According to TM, triclinic Hf2Pt2ZnHg (space group P-1, No. 2) has a volume per atom of 17.6 Å³ per atom.
At the GGA-PBEsol level, VW2MoSi8 (space group Cmmm) shows a ΔEf of -0.51 eV per atom.
According to r2SCAN meta-GGA, tetragonal Ca4Bi2O (space group I4/mmm, No. 139) has a cell length a of 4.736 angstrom, a cell length c of 16.51 angstrom, a D_calc of 5.330 g/cm³, an average nearest-neighbor distance ⟨dNN⟩ of 2.711 angstrom, a minimum first-shell coordination distance d_min of Bi of 3.243 angstrom and a distance from bismuth to the furthest atom in its first coordination sphere of 3.370 angstrom. When it is measured, a = 4.719 Å.
At the GGA-PBEsol level, Sc2Ga2InN5 (space group Immm) (remark: doubtful: the cell and its end members may not have kept one structure) shows an enthalpy of mixing ΔH_mix from the Immm end members Sc4InN5 and Ga4InN5 of 34.89 meV/atom.
At the r2SCAN meta-GGA level, Cs3WO3F3 (space group R3) shows a lowest q = 0 optical phonon frequency ν_opt (minus sign if imaginary) of 40.04 1/cm, an orientationally averaged electronic relative permittivity εr,∞ of 2.595, an isotropically averaged refractive index n(λ → ∞) of 1.611 and a birefringence (ne − no) of -0.056.
At the MACE-MPA-0 (machine-learned potential) level, tetragonal LaTi2PdRh (space group I4mm, No. 107) (remark: without LO-TO splitting) shows a highest phonon wavenumber at q = 0 (without LO–TO splitting) of 222 1/cm.
At the GGA-PBEsol level, orthorhombic KTlAgTaSe4 (space group I222, No. 23) (in the KTlInTaSe4 lattice) shows a lowest q = 0 optical phonon frequency ν_opt (minus sign if imaginary) of -60.87 1/cm.
According to r2SCAN meta-GGA, tolovkite (IrSbS) (space group P213) has a volume per atom of 18.7 Å³ per atom. Measurements on IrSbS (Pca21) find a volume of 18.23 Å³/atom (diffraction).
According to r2SCAN meta-GGA, tetragonal In2CuO4 (space group P4/ncc, No. 130) (in the Bi2CuO4 lattice) has a maximum site-projected spin moment of 0.630 μ_B.
At the HSE06 hybrid DFT level, orthorhombic Sc2TiRh3 (space group Cmmm, No. 65) shows an average DOS within approximately ±0.2 eV of the Fermi level of 0.499 states/eV per atom.
According to PET-OMat-S (machine-learned potential), HgCd3STe3 (space group R3m) has a volume per atom of 33.8 Å³ per atom.
At the HSE06 hybrid DFT level, hexagonal SrAg5 (space group P6/mmm, No. 191) (-1.5% equibiaxial strain in (11-20)) shows a lowest q = 0 optical phonon frequency ν_opt (minus sign if imaginary) of 51.31 1/cm.
According to r2SCAN meta-GGA, Ga4Al2P5Sb (space group P3m1) (on the lattice of Ga4Al2As5Sb) has a lowest q = 0 optical phonon frequency ν_opt (minus sign if imaginary) of 45.03 1/cm.
At the r2SCAN meta-GGA level, monoclinic LuYO3 (space group P2_1/m, No. 11) (in the LaYO3 lattice) shows an average nearest-neighbor distance ⟨dNN⟩ of 2.187 angstrom and a mean Lu-site bond distance (CN = 7) of 2.486 angstrom.
According to GGA-PBEsol, cubic BaSrAuSb (space group F-43m, No. 216) has a ΔEf of -0.90 eV per atom.
At the SCAN level, hexagonal Sr2AuCuAs2 (space group P-6m2, No. 187) shows a calculated E_gap of 0.00 eV.
At the mBEEF level, tetragonal LaRuCoB2 (space group I-4m2, No. 119) shows a volume per atom of 14.4 Å³ per atom.
According to rev-vdW-DF2, monoclinic Rb2KTlI4 (space group P2/m, No. 10) has a volume per atom of 46.7 Å³ per atom.
According to PET-OMat-S (machine-learned potential), tetragonal MgCdSi2Sb4 (space group I-4, No. 82) has a Hill shear modulus of 18.53 GPa, a Hill-averaged Young's modulus of 48.50 GPa, a c11 of 61.34 GPa, a c12 of 33.62 GPa, a c13 of 34.08 GPa and a c33 of 53.96 GPa.
At the r2SCAN meta-GGA level, trigonal Sb4Se4BrCl3 (space group P3m1, No. 156) shows a calculated E_gap of 1.18 eV.
At the MEAM (force field) level, MoPt2-type VPt2 (-1% equibiaxial strain in (001)) shows a volume per atom of 14.3 Å³ per atom. When unstrained VPt2 (Immm) is measured, the volume is 14.39 Å³/atom (diffraction).
According to r2SCAN meta-GGA, rhombohedral GaInAs2 (space group R-3m, No. 166) has a ΔEf of -0.09 eV per atom.
According to DFT-LDA, 2H-WTe2 (space group P63/mmc) (remark: without LO-TO splitting) has a highest phonon wavenumber at q = 0 (without LO–TO splitting) of 248 1/cm.
According to r2SCAN meta-GGA, YIrSi3 (space group I4mm) (remark: without LO-TO splitting) has a highest phonon wavenumber at q = 0 (without LO–TO splitting) of 425 1/cm.
According to r2SCAN meta-GGA, cubic ScAgCd2 (space group Fm-3m, No. 225) (+1.6% biaxial strain parallel to (111), zero out-of-plane strain) has an average nearest-neighbor distance ⟨dNN⟩ of 2.939 angstrom, a minimum first-shell coordination distance d_min of Cd of 2.934 angstrom and a distance from cadmium to the furthest atom in its first coordination sphere of 2.990 angstrom.
According to GGA-PBEsol, tetragonal Ti2TaNbGe2 (space group P-4m2, No. 115) (in the Sc2TaNbGe2 lattice) has a ρλ along the c-axis of 22.32 10⁻¹⁶ Ω m².
According to r²SCAN+rVV10, Rh3Ni (space group P-6m2) (remark: not the ground state; doubtful) has a volume per atom of 12.9 Å³ per atom.
According to AM05, orthorhombic HfZr3V4Sn4 (space group Amm2, No. 38) (remark: doubtful: it includes the strain energy of another functional's geometry) has a ΔEf of -0.29 eV per atom.
At the PET-OMat-S (machine-learned potential) level, rhombohedral In2Al3P4Sb (space group R3m, No. 160) shows a ΔEf of -0.32 eV per atom.
According to DFT-LDA, orthorhombic indium orthotantalate (space group Cmmm, No. 65) (+1% [100] uniaxial strain) has an E_strain of 1.440 meV/atom and a uniaxial tensile stress (negative in compression) of 4.395 GPa.
At the GGA-PBEsol level, tetragonal CaHfPt2Al (space group I-4m2, No. 119) (remark: without LO-TO splitting) shows a highest phonon wavenumber at q = 0 (without LO–TO splitting) of 304 1/cm.
According to DFT-LDA, trigonal HgCd3SeTe3 (space group P3m1, No. 156) has a lowest q = 0 optical phonon frequency ν_opt (minus sign if imaginary) of 20.38 1/cm.